At the HSE06@PBE level, wurtzite magnesium telluride (space group P63mc) shows a theoretical E_g of 3.28 eV. In the lab, it shows a band gap of 3.49 eV (β, wurtzite, direct).
According to GW (G0W0@PBEsol), ScInAlN3 (space group P3m1) has a theoretical E_g of 2.86 eV.
According to PBEsol, a sheet of W3S5Se has a theoretical E_g of 1.90 eV.
According to PBE, B2 ruthenium monoaluminide (space group Pm-3m) (under 2.5 GPa pressure) has a theoretical E_g of 0.00 eV. In the lab, RuAl (Pm-3m) at ambient pressure shows a band gap of 0 eV (metallic, no gap).
At the PBE level, Nb2WMoO8 (space group C2/m) (ε_biax = +0.8% in the (100) plane) shows a theoretical E_g of 0.00 eV.
According to PBEsol, ZrHf3O8 (space group Pmm2) has a theoretical E_g of 4.54 eV.
At the PBE level, a sheet of CoNiO4 shows a theoretical E_g of 0.00 eV.
According to PBE, CsCl-type caesium iodide has a theoretical E_g of 3.69 eV. In the lab, CsI (Pm-3m) shows a band gap of 6.2 eV.
According to PBEsol, Ga2InSb3 (space group P3m1) has a theoretical E_g of 0.00 eV.
According to LDA, CuV2S4 (space group Fd-3m) (under 1.5 GPa pressure) has a theoretical E_g of 0.00 eV. When CuV2S4 (spinel, Fd-3m) at ambient pressure is measured, the band gap is 0 eV (a metal, no gap).
At the SCAN level, Mg2ZrTiO6 (space group P4mm) shows a theoretical E_g of 3.36 eV.
According to PBEsol, Si2GeSn (space group Pmm2) (+4.5% shear strain between [100] and [001]) has a theoretical E_g of 0.00 eV.
According to GW (G0W0@LDA), 2H-SnS2 (space group P-3m1) (+0.8% biaxial strain in the (0001) plane) has a theoretical E_g of 2.03 eV. In the lab, unstrained SnS2 (2H polytype, hexagonal layered, P-3m1) shows a band gap of 2.48 eV (single crystal, 0 K, FTIR optical absorption).
According to PBE, MgSnO2 (space group Pmm2) has a theoretical E_g of 1.61 eV.
At the HSE06@PBE level, low quartz (silicon(IV) oxide) (ε_biax = +1% in the (0001) plane) shows a theoretical E_g of 7.62 eV. When unstrained SiO2 (quartz, P3121) is measured, the band gap is 9.0 eV (approximate).
At the HSE06 level, Zr3Si5C8 (space group P3m1) (uniaxial strain ε = +1% along [0001]) shows a theoretical E_g of 1.47 eV.
At the PBE level, YZnGaO4 (space group R3m) (+0.8% biaxial strain in the (10-10) plane) shows a theoretical E_g of 2.13 eV.
At the vdW-DF2 level, BaSrTiRuO6 (space group P4mm) shows a theoretical E_g of 0.00 eV.
At the PBE level, In3Ga5Sb8 (space group P3m1) shows a theoretical E_g of 0.00 eV.
According to GFN1-xTB (tight binding), GeSi2N4 (space group Cc) (-3% biaxial (001) strain at constant perpendicular cell length) has a theoretical E_g of 4.32 eV.
At the GW (G0W0@PBE) level, CdZn3S2Se2 (space group P3m1) (ε_biax = -3.6% in the (0001) plane) shows a theoretical E_g of 1.26 eV.
According to PBE, a sheet of HfZrS2Se2 (under an in-plane biaxial strain of +1%) has a theoretical E_g of 0.89 eV.
At the PBE level, In4PAsSb2 (space group P3m1) (ε_biax = -1.5% in the (0001) plane) shows a theoretical E_g of 0.00 eV.
According to PBE+D3, CuAu-ordered InGaSb2 (space group P-4m2) (-4.5% biaxial strain in the (110) plane) has a theoretical E_g of 0.00 eV. Experimentally, unstrained Ga0.5In0.5Sb (alloy, F-43m) has a band gap of 0.43 eV.
According to PBE0@PBE, polar orthorhombic zirconium(IV) oxide (uniaxial strain ε = +1.5% along [001]) has a theoretical E_g of 6.53 eV. In the lab, unstrained ZrO2 (phase not stated) shows a band gap of 5.8 eV (indirect).
According to r2SCAN, forsterite (Mg2SiO4) (space group Pnma) has a theoretical E_g of 5.67 eV. Experiment gives Mg2SiO4 (Pnma) a band gap of 8.8 eV (forsterite).
At the LDA (VWN) level, W3ZrSi5 (space group Cm) shows a theoretical E_g of 0.00 eV.
According to GW (G0W0@PBE), SrO (space group P63/mmc) (started as P63/mmc) has a theoretical E_g of 4.58 eV. Experimentally, SrO (Fm-3m) has a band gap of 6.0 eV.
At the PBE level, SrGa2Al2 (space group Imm2) shows a theoretical E_g of 0.00 eV.
According to PBEsol, Ce2SnO6 (space group P-3m1) has a theoretical E_g of 1.55 eV.
At the GW (G0W0@PBE) level, BaSr2O3 (space group P-3m1) (-2% uniaxial strain along [0001]) shows a theoretical E_g of 4.19 eV.
According to HSE06, In3AlN4 (space group P-43m) has a theoretical E_g of 1.47 eV.